* MgCdZn2TeSe3 in Cm, +2.25% shear strain between [010] and [001]: DFT (PBEsol) (remark: doubtful) static permittivity 10.1
* RbPbIrH6 in P3m1: PET-OMAD-S (machine-learned potential) shear modulus (Hill average) 19.70 GPa, Young's modulus (Hill average) 46.92 GPa, elastic constant C11 63.43 GPa, elastic constant C12 23.73 GPa, elastic constant C13 12.20 GPa, elastic constant C33 28.06 GPa
* ZrAgAl in P-6m2, +1.5% [0001] uniaxial strain: SOGGA lowest optical phonon at the zone centre (negative if imaginary) 108.4 cm⁻¹
* MgLa4Cu in P4/mmm: DFT (r2SCAN) volume 30.5 Å³/atom
* AgCuGa2O4 in P-6m2, under 4.5 GPa: RS-DDH computed smallest direct gap 3.406 eV
* BaMg5P4 in P-3m1, +2.25% [1-100] uniaxial strain: hybrid DFT (HSE06) computed smallest direct gap 2.181 eV
* HfSSe in P3m1, biaxial ε_∥ = +1%, (0001) plane: DFT (LDA) computed smallest direct gap 1.136 eV
* hexagonal zinc metatitanate: hybrid DFT (HSE06) computed smallest direct gap 4.885 eV; vs experimental value: band gap 3.1 eV
* Heusler MnCo2Ge, -0.8% [111] uniaxial strain: hybrid DFT (HSE06) net moment 1.37 μB/atom; vs experimental value: MnCo2Ge (Fm-3m): net moment 1.25 μB/atom (at 5 K, by SQUID magnetometry, on a polycrystal)
* Ta4Rh4Ga2BiSb in I-4: PET-MAD-S 1.6 (machine-learned potential) bulk modulus 175 GPa
* Lu2ZnSb in Amm2: DFT (PBEsol) lowest optical phonon at the zone centre (negative if imaginary) 65.44 cm⁻¹, electron-phonon coupling constant λ 0.324, electrons' mean free path at 300 K 5.413 nm
* Au2Al in Fm-3m: rSCAN volume 18.4 Å³/atom